Simulation summary

1. Fe5Co2Pt2Ni (P4/mmm, No. 123), +1% uniaxial strain along [110]: DFT (PBEsol) net magnetic moment μ 1.83 μ_B/atom
2. Y3Sc2GaN6 (P3m1, No. 156): PET-OMAD-S (machine-learned potential) single-crystal elastic constant C44 91.89 GPa
3. AuCu3-type ScIn3 (Pm-3m): DFT (PBEsol) near-Fermi-level density of states (DOS, window half-width ≈ 0.2 eV) 0.516 states/eV per atom, free-carrier plasma energy averaged over all directions 6.204 eV, product of resistivity and electron mean free path, averaged over directions 10.46 10⁻¹⁶ Ω m²
4. TiO2(B) (C2/m), +1.5% biaxial strain in the (001) plane: rigid-ion Morse (force field) (remark: doubtful: it relaxed to a cell whose proportions differ from the given one's by over 8%) strain energy Es 5.165 meV/atom, mean in-plane stress σ∥ (positive = tensile) 4.299 GPa
5. HfZrN2 (P-6m2, No. 187): DFT (PBEsol) (remark: doubtful) avg. Fermi velocity vF 4.826 10⁵ m/s
6. Ga3AlN2P2 (Cmm2, No. 35), +3.6% biaxial strain in the (001) plane, other dimensions held: PBEsol+D3(BJ) strain energy Es 30.96 meV/atom, mean in-plane stress σ∥ (positive = tensile) 8.437 GPa
7. Hf5ZrN6 (P4/mmm, No. 123): SCAN near-Fermi-level density of states (DOS, window half-width ≈ 0.4 eV) 0.288 states/eV per atom
8. NbAs (I4_1md, No. 109), on the lattice of NbP: optB88-vdW computed band-gap energy 0.00 eV [experiment: unstrained NbAs (I41md): band gap = 0 eV (metallic, no gap)]
9. Al6Se5S (Cm, No. 8): r2SCAN+D4 (remark: doubtful: it includes the strain energy of another functional's geometry) ΔHf -0.86 eV atom⁻¹
10. HfSi5N8 (Pm, No. 6): DFT (PBE) crystallographic density Dx 4.397 g/cc, average nearest-neighbor distance 1.760 Å, a-axis lattice constant 7.825 Å, lattice constant b 3.004 Å, c 7.864 Å, β angle of the conventional unit cell 118.3 °
11. Mg4SnSiO8 (P3m1, No. 156): DFT (PBEsol) (remark: without LO-TO splitting) top zone-centre optical mode 892 cm^-1
12. Sn3SSe2 (P-3m1, No. 164): MACE-MPA-0 (machine-learned potential) single-crystal elastic constant C44 33.30 GPa, ν_VRH 0.326, speed of sound (longitudinal, polycrystalline) 3.678 km/s, polycrystalline transverse sound velocity 1.870 km/s, ΘD (elastic) 208.4 K
13. Li3Fe3TeO8 (R-3m, No. 166), +1.6% uniaxial strain along [0001], other dimensions held: DFT (PBEsol) average nearest-neighbor distance 2.033 Å, distance from lithium to the closest atom in its first coordination shell 2.169 Å, longest Li–neighbour distance in the first coordination sphere 2.231 Å
14. SiO2 (Ima2): revPBE computed lowest direct band-gap energy E_dir 7.184 eV [experiment: SiO2 (P42/mnm): optical gap = 8.75 eV (single crystal, 290 K, optical absorption threshold)]
15. W4GaSe8 (F-43m): r2SCAN meta-GGA (remark: doubtful) near-Fermi-level density of states (DOS, window half-width ≈ 0.4 eV) 0.382 states/eV per atom
16. Mg2ZnO3 (I4/mmm), -0.8% biaxial strain in the (001) plane: PBE0@PBE computed band-gap energy 5.07 eV
17. InGa3O6 (Cm, No. 8), at 1.5 GPa: HSE06@PBE computed lowest direct band-gap energy E_dir 3.509 eV [experiment: In0.5Ga1.5O3 (alloy, monoclinic beta-Ga2O3 type (dominant), C2/m): band gap = 4.55 eV (film)]
18. Cd2SSe (P1, No. 1): HSE06@PBE computed band-gap energy 1.64 eV
19. NaCoO2 (Pmmn, No. 59), +2% uniaxial strain along [001]: MACE-MPA-0+D3(BJ) (machine-learned potential) strain energy Es 1.908 meV/atom, uniaxial stress (tension positive) 2.876 GPa
20. HfZr3S8 (Amm2): r2SCAN meta-GGA V/N 20.7 Å^3/atom
21. SrPbTi2O6 (P4/mmm, No. 123), -3% biaxial strain in the (001) plane, other dimensions held: DFT (PBEsol) (remark: doubtful) average electron effective mass 0.58 m_e
22. AuAgIn6 (R-3m, No. 166): DFT (PBE) a-axis lattice constant 4.680 Å, c 33.05 Å, crystallographic density Dx 7.896 g/cc, average nearest-neighbor distance 2.969 Å
23. Bi3SbS3Te3 (R3m, No. 160): SevenNet-0+D3(BJ) (machine-learned potential) (remark: without LO-TO splitting) top zone-centre optical mode 240 cm^-1
24. Ba3ZrHf2O9 (P4/mmm, No. 123), +3% uniaxial strain along [001]: DFT-LDA a-axis lattice constant 4.105 Å, c 12.76 Å, crystallographic density Dx 7.756 g/cc, average nearest-neighbor distance 2.235 Å, distance from oxygen to the closest atom in its first coordination shell 2.053 Å, longest O–neighbour distance in the first coordination sphere 2.152 Å